Calculated properties

compound, symmetry, system, functional, remark, result, measured
antifluorite Mg2Sn, Fm-3m, -, revPBE, -, lowest q = 0 optical phonon frequency ν_opt (minus sign if imaginary) 195.7 cm⁻¹, -
PdCuSnSb, P3m1, -, DFT (r2SCAN), -, N(E) within ~0.2 eV of EF 0.347 states/eV per atom; avg. Fermi velocity vF 9.449 10⁵ m/s; orientationally averaged unscreened plasma frequency 6.937 eV; Drude plasma frequency for light polarized in the basal plane 7.338 eV; ωp ∥ c 6.057 eV; orientationally averaged ρλ figure of merit 10.61 10⁻¹⁶ Ω m², -
hexagonal GaBNAs, "P-6m2, hexagonal", +1% biaxial strain in the (0001) plane, DFT (LDA), -, volume per atom 15.6 Å3/atom, -
tetragonal dimolybdenum nitride, "P42/mnm, tetragonal", -, WC, -, theoretical energy gap 0.00 eV, "Mo2N (phase not stated): band gap = 0 eV (a metal, no gap)"
orthorhombic Na5LiS3, "Imm2, orthorhombic", -, DFT-PBEsol, doubtful, harmonic average of the effective mass of holes over crystal directions 0.929 m₀, -
WRu2Al, Fm-3m, -, AM05, -, lowest q = 0 optical phonon frequency ν_opt (minus sign if imaginary) 152.0 cm⁻¹, -
zinc-blende gallium phosphide, "F-43m, cubic", -2% biaxial strain in the (111) plane, GFN1-xTB (tight binding), -, E_strained − E_unstrained 8.990 meV atom⁻¹; average in-plane stress (tensile positive) -3.308 GPa, -
Ag3Pb, Pm-3m, -, PET-OMAD-S (machine-learned potential), -, formation enthalpy 0.10 eV atom⁻¹, -
tetragonal MgHg2S3, "I-4m2, tetragonal", -, PET-OMAD-S (machine-learned potential), without LO-TO splitting, ω_max(Γ) 344 cm⁻¹, -
Ti2InC MAX phase, -, -, DFT (r2SCAN), -, electron-phonon resistivity at 300 K 11.9 μΩ-cm, "resistivity = 20 μΩ cm (polycrystal, 295 K)"
rhombohedral InAlO3, "R3m, rhombohedral", -1.5% biaxial strain in the (0001) plane, GW (G0W0 from PBEsol), -, theoretical minimum direct band gap 4.479 eV, -
rock-salt sodium fluoride, "Fm-3m, cubic", at 1.5 GPa, DFT-PBEsol, -, ν (Hill average) 0.248; vL (polycrystal) 5.942 km/s; transverse sound velocity vt of the polycrystalline aggregate 3.439 km/s; elastic Debye temperature θD 495.7 K, "NaF (NaCl structure, Fm-3m) at ambient pressure: transverse speed of sound = 3.323 km/s (polycrystal, derived from elastic constants and density, VRH average), Debye temperature = 492 K (298 K, from elastic constants); NaF (cubic, Fm-3m) at ambient pressure: Poisson's ratio = 0.24 (polycrystal, 293 K); NaF (rock salt, Fm-3m) at ambient pressure: longitudinal speed of sound = 5.66 km/s (polycrystal)"